Formula  Symmetry  System  Theory  Result  experiment
monoclinic PbSi₂N₄  P2₁/m, monoclinic  -  r²SCAN  mean distance from the Pb site to its 4 nearest neighbours 2.113 Å  -
hexagonal NbTiS₄  P-6m2, hexagonal  +3.38% shear strain between [11-20] and [1-100]  PBE+D3(BJ)  density of states within about 0.2 eV of the Fermi level 0.535 states/eV per atom; energy relative to the unstrained cell 3.906 meV/atom; shear stress 1.967 GPa  -
cubic boron monoarsenide  F-43m, cubic  -  r²SCAN+rVV10  density 5.232 g/cm³; mean distance to the nearest neighbour 2.067 Å; lattice constant a 4.775 Å; mean distance from the As site to its 3 nearest neighbours 2.067 Å  density = 5.22 g/cm³, a = 4.777 Å (cubic, 298 K)
cubic Mn₃ZnN  Pm-3m, cubic  -3% biaxial strain in the (001) plane  PET-OMat-S (machine-learned potential)  volume 10.6 Å³/atom  unstrained Mn3ZnN (Pm-3m): volume = 11.88 Å³/atom (diffraction)